Calculated properties

SrLaCuSi3 (Fmmm, #69)
functional: r²SCAN
resistivity times mean free path along worst axis: 45.1 ×10⁻¹⁶ Ω m²

TlIn2UI6 (R3, #146)
functional: r²SCAN+U shifted to the HSE06 gap
onset of direct absorption at 1 per μm: 2.82 eV
theoretical onset above band gap: 0.14 eV
onset of direct absorption at 10 per μm: 3.03 eV
direct absorption at 589 nm: 0.00 per μm
efficiency of an ideal solar cell 0.5 μm thick by direct absorption: 6.2 %

BaAuZn (P-6m2, #187)
functional: r²SCAN
states at the Fermi level: 0.66 per eV per atom

chalcopyrite-type ZnGeP2
functional: r²SCAN with spin–orbit coupling
r2SCAN gap with the coupling: 1.42 eV
expt.: band gap 2.0 eV (single crystal, absorption edge and electroreflectance)